BAlN2 [Pca2_1, No. 29] | GLLB-SC | hole mass (harmonic mean over directions): 0.689 m_e
monoclinic benzene (C6H6) | LDA (remark: doubtful) | hole mass (harmonic mean over directions): 2.208 m_e
RbIrS2 [P-3m1, No. 164] | r2SCAN | hole mass (harmonic mean over directions): 0.951 m_e | shear modulus (Hill average): 42.60 GPa | Young's modulus (Hill average): 108.0 GPa | elastic constant C11: 160.4 GPa | elastic constant C12: 54.89 GPa
C5H5Cl3Ti [P2_1/m, No. 11], at 1.5 GPa | rVV10 (remark: doubtful) | hole mass (harmonic mean over directions): 3.744 m_e
C17H22B10 [P-1, No. 2] | PBEsol+D3(BJ) (remark: doubtful) | hole mass (harmonic mean over directions): 5.389 m_e
Mg2SeS [P-4m2, No. 115], under uniaxial strain of -3% in the [100] direction | PBEsol+D3(BJ) (remark: doubtful) | hole mass (harmonic mean over directions): 0.565 m_e
C30H20OTe [P-1, No. 2] | TM | hole mass (harmonic mean over directions): 3.194 m_e
GePtO4 [I4_1md, No. 109] | TM | hole mass (harmonic mean over directions): 1.848 m_e
zinc titanium nitride [I-42d, No. 122] | LDA | hole mass (harmonic mean over directions): 0.905 m_e
SrCa3Po4 [Pm-3m, No. 221] | PBEsol | hole mass (harmonic mean over directions): 0.214 m_e | median energy of the optical transitions: 4.152 eV
Cu4Zn2SiGeS8 [C2, No. 5] | r2SCAN | hole mass (harmonic mean over directions): 0.704 m_e
KNaSr2Cl6 [R3, No. 146] | mBJ (remark: doubtful) | hole mass (harmonic mean over directions): 8.176 m_e
copper chromium disulfide [P6_3/mmc, No. 194] | PBEsol+SOC | hole mass (harmonic mean over directions): 1.378 m_e | largest spin moment on one atom: 2.827 μB | largest orbital moment on one atom, in size: 0.014 μB [experiment: CuCrS2 (R3m): ordered moment = 2.37 μB (for Cr, by neutron diffraction)]
Mg2Cd5STe6 [Cm, No. 8] | GLLB-SC | hole mass (harmonic mean over directions): 0.479 m_e
Zn4Te2SSe [Cm] | PBEsol | hole mass (harmonic mean over directions): 0.255 m_e
KBaAs [F-43m, No. 216], in the KBaSb lattice | LAK (remark: doubtful) | hole mass (harmonic mean over directions): 1.516 m_e
Rb2AuI3Br2 [P-1, No. 2] | PBEsol (remark: doubtful: the gap is so narrow that the bands may be inverted) | hole mass (harmonic mean over directions): 0.076 m_e
LiAlSe2 [I-42d] | SCAN | hole mass (harmonic mean over directions): 0.597 m_e
NbI5 [P-1], at 8 GPa | r²SCAN+D3(BJ) | hole mass (harmonic mean over directions): 0.306 m_e
HfSn2PtSe8 [P2/m, No. 10] | LDA (remark: doubtful: the gap is so narrow that the bands may be inverted) | hole mass (harmonic mean over directions): 0.431 m_e
CH4N2Se [Pnma], on the lattice of CH4N2S | rVV10 (remark: doubtful) | hole mass (harmonic mean over directions): 0.890 m_e
C4H5N3O2 [P1, No. 1], at 2 GPa | vdW-DF-cx | hole mass (harmonic mean over directions): 1.718 m_e
tungsten diselenide [P-6m2, No. 187], at 2 GPa | rev-vdW-DF2 | hole mass (harmonic mean over directions): 0.913 m_e [experiment: WSe2 (2H (Bernal-stacked) bilayer, P63/mmc): hole mass = 0.38 m_e (few layers, 2 layers, scanning SET compressibility)]
β-tellurium trioxide | PBEsol | hole mass (harmonic mean over directions): 2.758 m_e
LiCa2AgCl6 [R3, No. 146], at 0.5 GPa | r2SCAN (remark: doubtful) | hole mass (harmonic mean over directions): 4.010 m_e
GeSb2Te4, sheet, +2% uniaxial strain along a shortest lattice vector | PBEsol (remark: doubtful: the gap is so narrow that the bands may be inverted) | hole mass (harmonic mean over directions): 0.220 m_e
Cu6V2S4TeSe3 [Cm], -0.5% biaxial strain in the (001) plane | r2SCAN | hole mass (harmonic mean over directions): 0.576 m_e | energy relative to the unstrained cell: 0.338 meV/atom | mean in-plane stress, positive in tension: -0.385 GPa
Na2AlH5 [P4/mmm, No. 123], under biaxial strain of +1.2% in the (110) plane | r2SCAN | hole mass (harmonic mean over directions): 0.934 m_e | median energy of the optical transitions: 7.588 eV | energy relative to the unstrained cell: 0.562 meV/atom | mean in-plane stress, positive in tension: 0.674 GPa
C6H6N4O2 [P-1, No. 2], at 6 GPa | r²SCAN+D3(BJ)-ATM (remark: doubtful: the cell isn't fully relaxed) | hole mass (harmonic mean over directions): 4.200 m_e
carbon tetraiodide [Cmc2_1, No. 36] | HSE06+D3 (remark: doubtful) | hole mass (harmonic mean over directions): 1.533 m_e
CaCd2SSe2 [Imm2, No. 44] | BEEF-vdW | hole mass (harmonic mean over directions): 1.406 m_e
potassium hexafluorostannate [Fm-3m, No. 225] | r2SCAN (remark: doubtful) | hole mass (harmonic mean over directions): 3.994 m_e